Simulation summary

Crystal, Symmetry, Case, Functional, Result, measured
V2Se3, C2/m, -, r2SCAN+D3(BJ), a-axis length 13.00 Å; b lattice parameter 3.197 Å; c 11.35 Å; density ρ 5.811 g/cm^3; mean NN distance 2.455 Å; β (conventional cell) 124.8 deg, -
Pt2CuAl, "P4/mmm, No. 123", "Si incorporated on the Al sublattice, 1 in 8", r2SCAN, a-axis length 3.962 Å; c 3.496 Å; avg. dopant–NN distance (12 neighbors) 2.682 Å; relative change in volume per atom -0.205 %, -
PtCuTe4, "P2/m, No. 10", "Ag incorporated on the Cu sublattice, 1 in 8", r2SCAN, a-axis length 5.306 Å; b lattice parameter 4.006 Å; c 7.176 Å; avg. dopant–NN distance (6 neighbors) 2.871 Å; relative change in volume per atom 0.795 %, -
ordered GaP0.75As0.25, "Cmc21, No. 36", "Si incorporated on the As sublattice, 1 in 4", r2SCAN, a-axis length 7.710 Å; b lattice parameter 13.46 Å; c 6.411 Å; avg. dopant–NN distance (4 neighbors) 2.382 Å; relative change in volume per atom -0.232 %, -
La2Rh3CuAl4, "P-4m2, No. 115", -, r2SCAN, a-axis length 4.289 Å; c 10.25 Å, -
KNCO, R3m, -, HSE06, a-axis length 4.206 Å; c 15.98 Å; density ρ 1.650 g/cm^3; mean NN distance 1.598 Å; closest atom–atom distance 1.181 Å, -
CsPdCl3, "Ibam, No. 72", "Ga incorporated on the Pd sublattice, 1 in 8", PBEsol, a-axis length 10.32 Å; b lattice parameter 13.77 Å; c 8.830 Å; avg. dopant–NN distance (4 neighbors) 2.297 Å; relative change in volume per atom 1.040 %, -
ordered Ga0.4Al0.6N, "Imm2, No. 44", "Sn incorporated on the Al sublattice (site 2 of 2), 1 in 15", r2SCAN, a-axis length 3.147 Å; b lattice parameter 15.74 Å; c 4.451 Å; avg. dopant–NN distance (4 neighbors) 2.074 Å; relative change in volume per atom 2.101 %, -
GeSi5, "P2, No. 3", "C incorporated on the Ge sublattice, 1 in 8", r2SCAN, a-axis length 5.426 Å; b lattice parameter 5.426 Å; c 8.572 Å; avg. dopant–NN distance (4 neighbors) 2.005 Å; relative change in volume per atom -2.791 %, -
Mg2BiO4, "I41/amd, No. 141", -, r2SCAN, a-axis length 6.247 Å; c 8.834 Å, -
Hf5Ge4, "P63/mcm, No. 193", -, r2SCAN, a-axis length 8.211 Å; c 5.625 Å, -
VPt3, Pm-3m, "Ag substituting for Pt, 1 in 24", r2SCAN, a-axis length 3.904 Å; avg. dopant–NN distance (12 neighbors) 2.780 Å; relative change in volume per atom 0.423 %, -
Zr2Ni2Sn, "P42/mnm, No. 136", -, r2SCAN, a-axis length 7.065 Å; c 6.825 Å; density ρ 8.161 g/cm^3; mean NN distance 2.623 Å; closest atom–atom distance 2.515 Å, "a = 7.032, c = 6.801 Å (single crystal, single-crystal X-ray diffraction)"
tetracalcium trialuminate, "I-43m, No. 217", "Nb incorporated on the Al sublattice, 1 in 12", PBEsol, a-axis length 8.789 Å; avg. dopant–NN distance (4 neighbors) 1.929 Å; relative change in volume per atom 0.138 %, -
Y2Sc3In2N7, R3m, -, r2SCAN, a-axis length 3.313 Å; c 55.89 Å, -
LaPt6Ge3Si, P-6m2, "Ni substituting for Pt (11-fold site), 1 in 18", r2SCAN, a-axis length 7.230 Å; c 4.020 Å; avg. dopant–NN distance (11 neighbors) 2.751 Å; relative change in volume per atom -0.824 %, -